Calculated properties

When orthorhombic HMnOI in Pmc21, orthorhombic (-3% (010) biaxial strain) is calculated with DFT (r2SCAN), the hole mass (harmonic mean over directions) is 0.507 m_e, the largest spin moment on one atom is 4.512 μB, the energy relative to the unstrained cell is 7.866 meV/atom and the mean in-plane stress, positive in tension is -2.484 GPa.
We ran rMS-RPBEl on cubic Y-Re-Ni compound YReNi4 in F-43m, cubic and found that its volume is 13 Å³ per atom.
When Ag2ZnSi2 in C2/m is calculated with vdW-DF2, the calculated band gap is 0.0 eV.
We ran hybrid DFT (HSE06) on rhombohedral ordered Hg0.25Cd0.75S in R3m, rhombohedral and found that its volume is 26 Å³ per atom.
We ran DFT (r2SCAN) on tetragonal La2HfO2 (lanthanum hafnium oxide) in I4/mmm, tetragonal and found that its density of states within about 0.2 eV of the Fermi level is 1.327 states/eV per atom.
We ran hybrid DFT (HSE06) on Ba2Au4InSi3 in P-4m2 and found that its bulk modulus is 78 GPa.
When Cr2MoVN4 in P3m1 (P3m1 order with 9% unlike pairs) is calculated with DFT (r2SCAN), the volume is 9 Å³ per atom.
When Hf2Ge in I4/mcm (-1.5% uniaxial strain along [110]) is calculated with MACE-MPA-0 (machine-learned potential), the energy relative to the unstrained cell is 2.879 meV/atom and the uniaxial stress, positive in tension is -3.165 GPa.
When tetragonal BeCdSi2As4 in I-4, tetragonal is calculated with MACE-MPA-0 (machine-learned potential), the volume is 22 Å³ per atom.
When orthorhombic C2Cl4N3P in Cmcm, orthorhombic (at 2 GPa) is calculated with rVV10 (remark: without LO-TO splitting), the top optical phonon is 1489 cm⁻¹.
When Ga2O3 in P63/mmc is calculated with DFT (PBEsol), the shear modulus (Hill average) is 79.43 GPa, the Young's modulus (Hill average) is 210.8 GPa, the elastic constant C11 is 319.7 GPa, the elastic constant C12 is 214.6 GPa and the elastic constant C13 is 110.4 GPa. Experiment gives Ga2O3 (C2/m) a shear modulus of 79.9 GPa (single crystal, resonant ultrasound spectroscopy). Experiment gives Ga2O3 (β, C2/m) a Young's modulus of 228 GPa (Voigt average from measured single-crystal stiffnesses).
When monoclinic Ba2YZrO6 (barium yttrium zirconium oxide) in C2/m, monoclinic (at 5 GPa) is calculated with DFT (r2SCAN), the lattice constant a is 10.38 Å, the lattice constant b is 5.981 Å, the lattice constant c is 6.052 Å, the density is 5.974 g/cm³, the mean distance to the nearest neighbour is 2.210 Å and the shortest distance from Zr to its first shell of neighbours is 2.080 Å.
When Fe5Co3 in I4/mmm is calculated with MACE-MPA-0 (machine-learned potential), the energy of formation is 0.0 eV per atom.
When Nb2WCo5 in Imm2 is calculated with DFT (PBEsol), the density of states within about 0.2 eV of the Fermi level is 1.182 states/eV per atom.
We ran DFT (r2SCAN) on 10H-ZnS and found that its volume is 20 Å³ per atom. In experiments on ZnS (P63mc), the volume is 19.76 Å³/atom (10-layer polytype, diffraction).
We ran LDA (VWN) on RhCo3Ni2Pt6 in I4/mmm and found that its net moment is 0.7 μB per atom.
We ran PBEsol+D3 on C2H4N2Se2 in P21/c (remark: doubtful: it includes the strain energy of another functional's geometry) and found that its energy of formation is 0.1 eV per atom.
We ran DFT (r2SCAN) on tetragonal Ba2CoOsO6 (barium cobalt osmium oxide) in P4/mmm, tetragonal (P4/mmm ordered phase, 67% dissimilar pairs) (remark: doubtful) and found that its volume is 13 Å³ per atom.
When cubic Hf-Nb-Co-Ru compound HfNb3Co8Ru4 in Pm-3m, cubic is calculated with AM05 (remark: doubtful: it includes the strain energy of another functional's geometry), the energy of formation is 0.1 eV per atom.
When monoclinic FeSeO in P21/c, monoclinic (+1.2% (100) biaxial strain) is calculated with DFT (PBEsol), the volume is 12 Å³ per atom.
We ran PET-OMAD-S (machine-learned potential) on rhombohedral HgAl4As4S in R3m, rhombohedral and found that its lowest optical phonon at the zone centre (negative if imaginary) is 24.79 cm⁻¹.
When hexagonal Mo-Pd compound MoPd3 in P63/mmc, hexagonal is calculated with PET-OMat-S (machine-learned potential), the elastic constant C44 is 63.12 GPa, the Poisson's ratio (Hill average) is 0.338, the longitudinal speed of sound in a polycrystal is 5.263 km/s, the transverse speed of sound in a polycrystal is 2.604 km/s and the elastic Debye temperature is 351.8 K.
When wolframite InTaO4 in P2/c, monoclinic (-1% strain applied along the [100] axis) is calculated with vdW-DF2, the mean electron mass is 1.04 electron masses.
We ran DFT (PBEsol) on Fe7Co2Al3 in Cm and found that its density is 7.253 g/cm³, its mean distance to the nearest neighbour is 2.418 Å, its lattice constant a is 13.24 Å, its lattice constant b is 3.989 Å, its lattice constant c is 5.653 Å and its β of the conventional cell is 115.2 °.